Simulation summary

compound & space group & case & theory & result & measured \\
\hline
ZrTiGe & P4/nmm & - & DFT (r2SCAN) & theoretical density 6.42 g/cm^3; cohesive energy Ec 5.58 eV per atom; DOS at EF 0.52 per eV per atom & - \\
Ni₂Cu₃Zn₂ & R3̄m & - & DFT (r2SCAN) & formation energy -0.07 eV per atom & - \\
Ba3(CN2)2Te & P-3m1 & - & DFT (r2SCAN) & theoretical density 4.14 g/cm^3; decomposition energy (negative if stable) 49 meV per atom; cohesive energy Ec 5.40 eV per atom & - \\
NaMnCrTe₂ & I4̄m2 & - & r2SCAN+rVV10 & total magnetic moment per atom 0.00 μB per atom & - \\
TiVO3 & R-3 & - & DFT (r2SCAN) & formation energy -2.99 eV per atom & - \\
CuBrCl & Cm & - & DFT (r2SCAN) & theoretical density 3.94 g/cm^3; decomposition energy (negative if stable) 0 meV per atom; cohesive energy Ec 2.77 eV per atom & - \\
KCaF3 & R-3c & - & r2SCAN0 & calculated energy gap 10.09 eV & KCaF3 (Pnma): band gap 10.86 eV \\
FeAlO₃ & R3c & - & r2SCAN+U & volume per atom 9.3 Å³ per atom & FeAlO3 (Pna21): volume 9.85 Å³/atom (298 K, diffraction) \\
KTaN₂ & Pna2₁ & - & r2SCAN+rVV10 & volume per atom 18.2 Å³ per atom & - \\
Tl₂Cd₃PoTe₃ & P2₁/m & - & r2SCAN+rVV10 & shear modulus 11 GPa; Young's modulus (Y) 29 GPa & - \\
ordered PdSe₀.₅S₁.₅ & Cc & - & hybrid DFT (HSE06) & calculated direct gap Eg^dir 2.08 eV & - \\
YPtSi & P6̄m2 & - & DFT (r2SCAN) & theoretical density 8.66 g/cm^3; decomposition energy (negative if stable) 43 meV per atom; cohesive energy Ec 6.07 eV per atom; DOS at EF 0.68 per eV per atom & - \\
Cm₃O₃(BO₃) & C2/m & - & r2SCAN+rVV10 & theoretical density 10.18 g/cm^3; decomposition energy (negative if stable) 0 meV per atom; cohesive energy Ec 6.97 eV per atom & - \\
TiFeAs & P4/nmm & double counting: fixed, kelvin: 600 & PBEsol+DMFT at 600 K with a fixed double counting, paramagnetic & DMFT spectral gap in the paramagnetic state 0.0 eV; correlation-induced mass enhancement calculated with DMFT 2.7; DMFT electronic specific heat coefficient per formula unit 31.8 mJ/(mol K²); largest screened local moment along one axis from paramagnetic DMFT 1.3 Bohr magnetons; largest instantaneous local magnetic moment along one axis from DMFT 2.09 Bohr magnetons & - \\
Rb₂HfF₆ & P3̄m1 & - & hybrid DFT (HSE06) & calculated direct gap Eg^dir 9.30 eV; theoretical density 4.72 g/cm^3; decomposition energy (negative if stable) -17 meV per atom & - \\
Si2N2H3Cl13 & P1 & - & r2SCAN+D4 & theoretical density 1.85 g/cm^3 & - \\